Within DFT (r2SCAN), Ga3NPSb (space group P3m1) (at 8 GPa) is found to have a lattice parameter a of 3.663 angstrom, a c-axis length of 9.371 angstrom, a density of 5.731 g/cm3, a mean nearest-neighbour (NN) spacing of 2.167 angstrom, a min. Ga–1NN distance of 1.926 angstrom and a distance from gallium to the furthest atom in its first coordination sphere of 2.485 angstrom.

Within DFT (r2SCAN), hexagonal LiO (space group P63/mmc) (+1.6% biaxial strain in the (0001) plane) is found to have a lattice parameter a of 3.155 angstrom, a c-axis length of 7.565 angstrom, a density of 2.337 g/cm3, a mean nearest-neighbour (NN) spacing of 1.798 angstrom, a min. O–1NN distance of 1.538 angstrom and a distance from oxygen to the furthest atom in its first coordination sphere of 1.538 angstrom. In experiments on unstrained LiO (P63/mmc), the density is 2.31 g/cm³. In experiments on unstrained LiO (P63/mmc), a = 3.164, c = 7.724 Å (diffraction).

Within hybrid DFT (HSE06), NaLiGa2Te4 (space group I-4) is found to have a lattice parameter a of 6.726 angstrom, a c-axis length of 11.46 angstrom, a density of 4.355 g/cm3 and a mean nearest-neighbour (NN) spacing of 2.704 angstrom.

HgBr2 (space group Cmc21) was studied in r2SCAN+D3(BJ), where its lattice parameter a equals 4.508 angstrom, its unit-cell parameter b equals 6.864 angstrom, its c-axis length equals 12.54 angstrom, its density equals 6.171 g/cm3, its mean nearest-neighbour (NN) spacing equals 2.488 angstrom and its average Br nearest-neighbor distance equals 2.488 angstrom. In the lab, it shows a = 4.628, b = 6.802, c = 12.476 Å (diffraction, on the paper's own axes) and a density of 6.05 g/cm³ (rhombic).

Within DFT (r2SCAN), Sc2ZrZnC (space group P4/mmm) is found to have a lattice parameter a of 4.455 angstrom, a c-axis length of 4.552 angstrom, a density of 4.751 g/cm3, a mean nearest-neighbour (NN) spacing of 2.422 angstrom and an average bond length from Zn to its 12 closest atoms of 3.173 angstrom.

Within DFT (r2SCAN), rutile SnO2 (-4.5% uniaxial strain along [110]) is found to have a lattice parameter a of 4.646 angstrom, a c-axis length of 3.273 angstrom, a density of 7.089 g/cm3, a mean nearest-neighbour (NN) spacing of 2.015 angstrom, a min. Sn–1NN distance of 1.981 angstrom and a distance from tin to the furthest atom in its first coordination sphere of 2.091 angstrom. In experiments on unstrained SnO2 (rutile, P42/mnm), a = 4.737, c = 3.186 Å (low temperature) and the density is 6.85 g/cm³.

Ga2Se2Te (space group I41md) (-3% uniaxial strain along [001]) was studied in DFT (r2SCAN), where its lattice parameter a equals 7.381 angstrom, its c-axis length equals 10.50 angstrom, its density equals 4.936 g/cm3, its mean nearest-neighbour (NN) spacing equals 2.442 angstrom, its min. Se–1NN distance equals 2.409 angstrom and its distance from selenium to the furthest atom in its first coordination sphere equals 2.470 angstrom. Experiment gives unstrained Ga2Se2Te (I41md) a = 7.261, c = 10.72 Å (diffraction).

GaAlPSb (space group R3m) was studied in DFT (r2SCAN), where its lattice parameter a equals 4.098 angstrom, its c-axis length equals 20.20 angstrom, its density equals 4.230 g/cm3 and its mean nearest-neighbour (NN) spacing equals 2.444 angstrom.

gamma-Ge3N4 was studied in hybrid DFT (HSE06), where its lattice parameter a equals 8.191 angstrom, its density equals 6.622 g/cm3, its mean nearest-neighbour (NN) spacing equals 1.915 angstrom, its min. Ge–1NN distance equals 1.888 angstrom and its distance from germanium to the furthest atom in its first coordination sphere equals 1.984 angstrom. Experimentally, it has a = 8.213 Å (powder, X-ray diffraction) and a density of 6.57 g/cm³ (γ, spinel).

Within DFT (r2SCAN), Ga2STe2 (space group Cm) is found to have a lattice parameter a of 7.193 angstrom, a unit-cell parameter b of 12.02 angstrom, a c-axis length of 4.136 angstrom, a density of 4.844 g/cm3 and a mean nearest-neighbour (NN) spacing of 2.395 angstrom.

Rh5Co (space group P4/mmm) was studied in DFT (PBEsol), where its lattice parameter a equals 2.659 angstrom, its c-axis length equals 11.06 angstrom, its density equals 12.18 g/cm3 and its mean nearest-neighbour (NN) spacing equals 2.606 angstrom.

Within r2SCAN+D3(BJ), ordered Ge0.5Si0.5C (space group P-6m2) (at 3 GPa) is found to have a lattice parameter a of 3.135 angstrom, a c-axis length of 6.485 angstrom, a density of 3.754 g/cm3, a mean nearest-neighbour (NN) spacing of 1.810 angstrom, a min. C–1NN distance of 1.810 angstrom and a distance from carbon to the furthest atom in its first coordination sphere of 1.810 angstrom.

Within DFT (r2SCAN), ordered Sn0.5Ge0.5 (space group Pmma) is found to have a lattice parameter a of 4.313 angstrom, a unit-cell parameter b of 4.339 angstrom, a c-axis length of 6.171 angstrom, a density of 5.503 g/cm3 and a mean nearest-neighbour (NN) spacing of 2.599 angstrom.

Within DFT (r2SCAN), In4GaAs5 (space group Imm2) (-3% uniaxial strain along [100]) is found to have a lattice parameter a of 4.128 angstrom, a unit-cell parameter b of 21.31 angstrom, a c-axis length of 6.109 angstrom, a density of 5.585 g/cm3, a mean nearest-neighbour (NN) spacing of 2.555 angstrom and a min. As–1NN distance of 2.461 angstrom.

RuRhPbO6 (space group P312) (at 8 GPa) was studied in DFT (r2SCAN), where its lattice parameter a equals 5.101 angstrom, its c-axis length equals 4.560 angstrom, its density equals 8.197 g/cm3, its mean nearest-neighbour (NN) spacing equals 1.973 angstrom and its mean bond length between the Rh site and its 6 nearest neighbours equals 1.976 angstrom.

BaMn2Bi2 (space group I4/mmm) (at 0.5 GPa) was studied in DFT (r2SCAN), where its lattice parameter a equals 4.492 angstrom, its c-axis length equals 14.68 angstrom, its density equals 7.461 g/cm3 and its mean nearest-neighbour (NN) spacing equals 3.010 angstrom. In the lab, BaMn2Bi2 (ThCr2Si2-type tetragonal, I4/mmm) at ambient pressure shows a = 4.49, c = 14.687 Å (300 K, powder XRD).

Within hybrid DFT (HSE06), CaO2 (space group Cmcm) (-3% biaxial strain in the (001) plane) is found to have a lattice parameter a of 4.469 angstrom, a unit-cell parameter b of 7.887 angstrom, a c-axis length of 4.651 angstrom, a density of 2.921 g/cm3, a mean nearest-neighbour (NN) spacing of 1.748 angstrom and a min. Ca–1NN distance of 2.297 angstrom. Measurements on unstrained CaO2 (I4/mmm) find a density of 3.23 g/cm³.

chalcopyrite ZnSiAs2 was studied in DFT (r2SCAN), where its lattice parameter a equals 5.606 angstrom, its c-axis length equals 10.93 angstrom, its density equals 4.706 g/cm3, its mean nearest-neighbour (NN) spacing equals 2.387 angstrom, its min. Si–1NN distance equals 2.366 angstrom and its distance from silicon to the furthest atom in its first coordination sphere equals 2.366 angstrom. In the lab, it shows a = 5.606 Å and a density of 4.7 g/cm³ (chalcopyrite).

NaCa2AgBr6 (space group R3) was studied in DFT (r2SCAN), where its lattice parameter a equals 7.277 angstrom, its c-axis length equals 19.89 angstrom, its density equals 3.770 g/cm3, its mean nearest-neighbour (NN) spacing equals 2.862 angstrom and its average bond length from Ca to its 6 closest atoms equals 2.904 angstrom.

Within DFT (r2SCAN), In2AlN3 (space group P-3m1) (at 6 GPa) is found to have a lattice parameter a of 3.122 angstrom, a c-axis length of 7.740 angstrom, a density of 7.592 g/cm3, a mean nearest-neighbour (NN) spacing of 2.184 angstrom, a min. In–1NN distance of 2.263 angstrom and a distance from indium to the furthest atom in its first coordination sphere of 2.291 angstrom.

Within DFT (r2SCAN), TaNbCo3Cu (space group R3m) (+1.5% biaxial strain in the (0001) plane) is found to have a lattice parameter a of 4.861 angstrom, a c-axis length of 11.31 angstrom, a density of 11.06 g/cm3, a mean nearest-neighbour (NN) spacing of 2.472 angstrom, a min. Nb–1NN distance of 2.694 angstrom and a distance from niobium to the furthest atom in its first coordination sphere of 2.942 angstrom.

Li3NbO4 (space group I4/mmm) was studied in DFT (r2SCAN), where its lattice parameter a equals 4.106 angstrom, its c-axis length equals 8.454 angstrom, its density equals 4.142 g/cm3, its mean nearest-neighbour (NN) spacing equals 2.002 angstrom, its min. Nb–1NN distance equals 1.910 angstrom and its distance from niobium to the furthest atom in its first coordination sphere equals 2.053 angstrom.

Within DFT (r2SCAN), B4AlSb3As2 (space group Imm2) (+0.75% uniaxial strain along [001]) is found to have a lattice parameter a of 3.658 angstrom, a unit-cell parameter b of 18.95 angstrom, a c-axis length of 5.240 angstrom, a density of 5.352 g/cm3, a mean nearest-neighbour (NN) spacing of 2.206 angstrom and a min. As–1NN distance of 2.097 angstrom.

Within hybrid DFT (HSE06), PbSnSTe (space group P21/m) is found to have a lattice parameter a of 7.571 angstrom, a unit-cell parameter b of 4.365 angstrom, a c-axis length of 7.684 angstrom, a density of 6.757 g/cm3, a mean nearest-neighbour (NN) spacing of 2.895 angstrom and an angle β between the conventional lattice vectors a and c of 110.0 deg.

TiNbAu (space group P4/nmm) was studied in DFT (r2SCAN), where its lattice parameter a equals 3.333 angstrom, its c-axis length equals 9.306 angstrom, its density equals 10.85 g/cm3 and its mean nearest-neighbour (NN) spacing equals 2.764 angstrom.

NbSiAs (space group P4/nmm) (-2% biaxial strain in the (110) plane) was studied in DFT (r2SCAN), where its lattice parameter a equals 3.482 angstrom, its c-axis length equals 7.764 angstrom, its density equals 6.914 g/cm3, its mean nearest-neighbour (NN) spacing equals 2.566 angstrom, its min. Nb–1NN distance equals 2.635 angstrom and its distance from niobium to the furthest atom in its first coordination sphere equals 2.775 angstrom. Measurements on unstrained NbSiAs (P4/nmm) find a = 3.491, c = 7.899 Å (diffraction).

Within DFT (PBEsol), Tl2VF6 (space group Fm-3m) is found to have a lattice parameter a of 8.492 angstrom, a density of 6.222 g/cm3, a mean nearest-neighbour (NN) spacing of 2.106 angstrom, a min. Tl–1NN distance of 3.015 angstrom and a distance from thallium to the furthest atom in its first coordination sphere of 3.015 angstrom.

Within DFT (r2SCAN), Mg2SeTe (space group P3m1) (at 4.5 GPa) is found to have a lattice parameter a of 4.267 angstrom, a c-axis length of 6.920 angstrom, a density of 3.885 g/cm3, a mean nearest-neighbour (NN) spacing of 2.558 angstrom, a min. Se–1NN distance of 2.505 angstrom and a distance from selenium to the furthest atom in its first coordination sphere of 2.548 angstrom.

Within HSE06+D3, HHgCl3 (space group P-1) (at 3 GPa) is found to have a lattice parameter a of 3.809 angstrom, a unit-cell parameter b of 7.043 angstrom, a c-axis length of 8.419 angstrom, a density of 4.726 g/cm3, a mean nearest-neighbour (NN) spacing of 1.893 angstrom and a min. Cl–1NN distance of 1.297 angstrom.

Nb2Pt (space group I4/mcm) (at 6 GPa) was studied in DFT (r2SCAN), where its lattice parameter a equals 6.333 angstrom, its c-axis length equals 5.166 angstrom, its density equals 12.21 g/cm3, its mean nearest-neighbour (NN) spacing equals 2.680 angstrom, its min. Nb–1NN distance equals 2.728 angstrom and its distance from niobium to the furthest atom in its first coordination sphere equals 2.729 angstrom.

Within hybrid DFT (HSE06), Sr2AsI (space group R-3m) is found to have a lattice parameter a of 4.618 angstrom, a c-axis length of 23.60 angstrom, a density of 4.311 g/cm3, a mean nearest-neighbour (NN) spacing of 3.207 angstrom, a min. I–1NN distance of 3.574 angstrom and a distance from iodine to the furthest atom in its first coordination sphere of 3.574 angstrom.

Ag4Zn2Si2Se3S5 (space group P1) was studied in DFT (r2SCAN), where its lattice parameter a equals 6.503 angstrom, its unit-cell parameter b equals 6.736 angstrom, its c-axis length equals 8.063 angstrom, its density equals 4.776 g/cm3, its mean nearest-neighbour (NN) spacing equals 2.289 angstrom and its min. Ag–1NN distance equals 2.512 angstrom.